Simulation summary

Task: estimate the PBE result for the (1 1 0) surface plane of elpasolite ScKCs2Cl6 (11.7 Å thick film).
Answer: surface energy 0.17 J/m²

As measured, BiI3 (6-layer polytype, R-3) has a band gap of 2.8 eV (film, 1 layer, scanning tunnelling spectroscopy).
Q: What does r2SCAN+rVV10 give for a sheet of rhombohedral BiI3 [R-3] (2 layers)?
A: The calculated band gap is 2.77 eV.

Q: What does optB88-vdW give for a (100)-oriented film of HfSi (about 14 Å thick, with zirconium in place of the outermost hafnium)?
A: The density of states within about 0.2 eV of the Fermi level is 0.613 states/eV per atom.

Task: estimate the r2SCAN+rVV10 result for Cu3In2AlO6 [C2/m].
Answer: mean electron effective mass 0.53 electron masses

Task: estimate the PBE result for the (0 0 1) surface plane of Ta3Ge2Si4 [#5] (13.3 Å thick film).
Answer: work function 4.30 eV

Task: estimate the r2SCAN+rVV10 result for Hf3TiTe8 [P2/m] (remark: doubtful: the average over energy may be far from the value at the Fermi level itself, and can even change the other way).
Answer: density of states within about 0.4 eV of the Fermi level 0.274 states/eV per atom

In the lab, TaYO4 (M' monoclinic, P2/c) shows a formation enthalpy of -2067 kJ/mol (powder, 298 K, oxide melt solution calorimetry with literature oxide enthalpies).
Q: What does PBE give for TaYO4 [#4]?
A: The formation energy is -3.18 eV per atom.

Task: estimate the BLYP result for a two-dimensional structure of In2BrCl.
Answer: calculated band gap 2.50 eV

Task: estimate the PBEsol result for the (0 0 1) surface plane of ε-FeSi-type NiSi (4.5 Å thick film).
Answer: surface energy 1.20 J/m²

Task: estimate the vdW-DF-C09 result for the (0 0 1) surface plane of fcc Ir [#225] (15.3 Å thick film) (remark: doubtful: it includes the strain energy of another functional's geometry).
Answer: surface energy 3.94 J/m²

Q: What does LDA give for the (11-20) surface plane of VSiC2 [#160] (9.2 Å thick film)?
A: The work function is 4.77 eV.

Q: What does PBEsol give for the point defect V_Al^{0} (next to 8 Al and 4 Ti) in Al12MoWTi2 [#139] (32-atom simulation cell)?
A: The mean outward shift of the defect site's first shell of neighbours is -0.017 Å and the largest shift of a host atom is 0.042 Å.